Computed values

[revPBE+D3] Ga2BaGe2O8 [P21/c, No. 14]: energy of formation = -1.97 eV/atom
[RPBE] D022 Al3V: lattice constant a = 3.796 Å, lattice constant c = 8.365 Å; vs measured: a = 3.78, c = 8.321 Å (D022)
[r2SCAN+D4] RhCeAs [Pnma, No. 62]: spin moment of Ce = 0.32 μB
[r2SCAN0] Tl2SeO4 [Pnma, No. 62] (remark: it relaxed far from the starting structure): energy of formation = -0.89 eV/atom; vs measured: formation enthalpy -635.8 kJ/mol (298.15 K, solubility measurements)
[OFR2] Cu2ZnSiS4 [Pmn21]: volume = 17.7 Å³/atom; vs measured: volume 18.26 Å³/atom (296 K, diffraction)
[vdW-DF-cx] Rb [Im-3m, No. 229]: lattice constant a = 5.624 Å; vs measured: a = 5.703 Å (A2, 293 K)
[BEEF-vdW] IrGe [Pnma, No. 62]: energy of formation = -0.27 eV/atom; vs measured: formation enthalpy -66.2 kJ/mol, or -0.343 eV per atom (by direct synthesis calorimetry)
[revPBE] C15 Ir2Y: energy of formation = -0.80 eV/atom; vs measured: formation enthalpy -178.2 kJ/mol, or -0.6156 eV/atom (powder, direct synthesis calorimetry at 1473 K)
[r2SCAN+U with independent particles and HSE06's gap, at 589 nm] wolframite-type WNiO4, r2SCAN+U relaxed structure: refractive index = 2.36, birefringence = 0.139
[r²SCAN] hexagonal Ce2O3: energy of formation = -3.63 eV/atom; vs measured: formation enthalpy -429.31 kcal/mol (hexagonal, 298.15 K, oxygen bomb calorimetry)
[optB88-vdW, Reuss's bound, as under hydrostatic pressure] rutile GeO2: bulk modulus = 209 GPa; vs measured: bulk modulus 257.6 GPa (rutile structure, 298 K, adiabatic)
[HSE06] rhombohedral Sb2Te3 [R-3m, No. 166], geometry from r2SCAN plus rVV10 nonlocal correlation (remark: on the structure from r²SCAN+rVV10, of the electrons alone, at long wavelengths): refractive index = 5.82, birefringence = 1.53; vs measured: refractive index 9 (trigonal)
[BLYP] face-centered cubic Sr: elastic constant C33 = 13.6 GPa, elastic constant C44 = 12.8 GPa, elastic constant C66 = 12.8 GPa; vs measured: C44 9.9 GPa (from measured phonon spectra)
[RPBE] NiYGe3 [Cmmm, No. 65]: energy of formation = -0.55 eV/atom
[revPBE+D3] iridarsenite (IrAs2): volume = 17.2 Å³/atom; vs measured: volume 17.34 Å³/atom (diffraction)
[r2SCANh] RbClO3 [R3m]: highest phonon at Γ with LO-TO splitting = 1053 cm⁻¹
[RPBE] Pb3B3O10N [Pnma, No. 62] (remark: it relaxed far from the starting structure): energy of formation = -1.50 eV/atom
[PBE0] lead hexaferrite (Fe12PbO19): net moment = 0.62 μB/atom; vs measured: saturation moment per atom 0.613 μB (magnetoplumbite, low temperature)
[HSE06 with spin-orbit coupling] NaH3Se2O6 [P21/c, No. 14], r2SCAN-optimized structure: theoretical band gap = 5.80 eV; vs measured: optical gap 4.9 eV (single crystal, 298 K, approximate value, optical absorption edge)
[rVV10] Ag2KSbS3 [P-1, No. 2]: theoretical band gap = 1.54 eV
[revPBE] Ni3B2O6 kotoite: volume = 9.6 Å³/atom; vs measured: volume 9.07 Å³/atom (diffraction)
[PBEsol] layered CoLiO2 [R-3m, No. 166]: volume = 7.9 Å³/atom; vs measured: volume 8.04 Å³/atom (298 K, diffraction)
[BEEF-vdW] Cs2W3O12Te [P63, No. 173]: bulk modulus = 43 GPa
[evGW0] zinc-blende GaP [F-43m], on the r2SCAN structure: theoretical band gap = 2.48 eV; vs measured: band gap 2.25 eV (zincblende, indirect)
[r2SCAN0] RbH3Se2O6 [P212121, No. 19], r2SCAN-optimized structure: theoretical band gap = 6.63 eV; vs measured: optical gap 4.84 eV (single crystal, 293 K, optical absorption edge)
[rVV10] marcasite-type FeSe2 [Pnnm, No. 58]: volume = 17.4 Å³/atom; vs measured: volume 16.61 Å³/atom (diffraction)
[r²SCAN] cubic Sc2O3 [Ia-3, No. 206]: lattice constant a = 9.848 Å; vs measured: a = 9.845 Å (cubic)
[HSEsol] L12 Pt3Sc [Pm-3m, No. 221]: lattice constant a = 3.937 Å; vs measured: a = 3.958 Å (ordered Cu3Au type)
[r2SCANh] D019 YAl3 [P63/mmc]: volume = 19.6 Å³/atom
[BEEF-vdW] Bi12SiO20 [I23]: energy of formation = -1.39 eV/atom
[optB86b-vdW] alpha-Sb5O7I: theoretical band gap = 2.47 eV; vs measured: optical gap 3.3 eV (2MC, single crystal, 298 K, optical absorption edge)
[vdW-DF2] spinel Fe2MnO4 [Fd-3m, No. 227]: bulk modulus = 141 GPa; vs measured: bulk modulus 185 GPa (spinel)